Computed values

GW (G0W0 from PBE) gives NaSnP (P63mc) (+1% biaxial strain in the (10-10) plane) a calculated lowest direct bandgap of 1.444 eV.

GFN1-xTB (tight binding) predicts that NbW3S8 (#8) (under uniaxial strain of -2% in the [010] direction) has an electronic density of states near the Fermi level (within about 0.4 eV) of 0.536 states/eV per atom, an energy relative to the unstrained structure of 3.562 meV/atom and a σ (uniaxial, tension positive) of -3.590 GPa.

DFT-PBEsol gives LiPdGa2 (#225) (pressurized to 5 GPa) a bulk modulus K of 124 GPa.

DFT (LDA) predicts that Sc7YN8 (#65) has a mean atomic volume of 11 A^3/atom.

DFT-HSE06 predicts that ST12 Ge (remark: doubtful: the step to a band edge, which was taken from another method's bands, may not hold here) has a calculated VBM–CBM gap of 0.8 eV.

GFN1-xTB (tight binding) gives W3MoSe8 (Pmm2) (+3% biaxial strain in the (010) plane) a calculated lowest direct bandgap of 1.269 eV.

PET-OMAD-S (machine-learned potential) gives ordered In0.75Ga0.125Al0.125As (#6) an E_f of -0.2 eV/atom.

DFT (LDA) predicts that a sheet of ZrS2 (under an in-plane biaxial strain of -0.75%) has an energy relative to the unstrained structure of 1.651 meV/atom and an average in-plane stress σ2D (+ tensile, − compressive) of -0.752 N/m.

DFT-PBEsol gives B1 ScN (biaxial ε∥ = +4.5%, (001) plane) a lowest zone-centre optic mode frequency (negative when imaginary) of 135.6 cm-1.

In the lab, GaSe (P63/mmc) at ambient pressure shows a smallest direct gap of 1.97 eV (powder, diffuse reflectance). BLYP+D3 gives beta-GaSe (P63/mmc) (at 1.5 GPa) a calculated lowest direct bandgap of 0.240 eV.

PET-OMAD-S+D3(BJ) (machine-learned potential) gives MgCd2Te3 (#186) a G_Hill of 11.06 GPa, a Young's modulus E in the Hill approximation of 30.53 GPa, an elastic stiffness constant C11 of 58.02 GPa, an elastic stiffness constant C12 of 37.82 GPa, an elastic stiffness constant C13 of 30.53 GPa and an elastic stiffness constant C33 of 67.14 GPa.

vdW-DF-cx gives RuFe4 (#69) an electronic density of states near the Fermi level (within about 0.2 eV) of 0.969 states/eV per atom, a spin polarisation of the electronic states near the Fermi level of 15.91 % and a maximum local spin moment of 2.391 μB.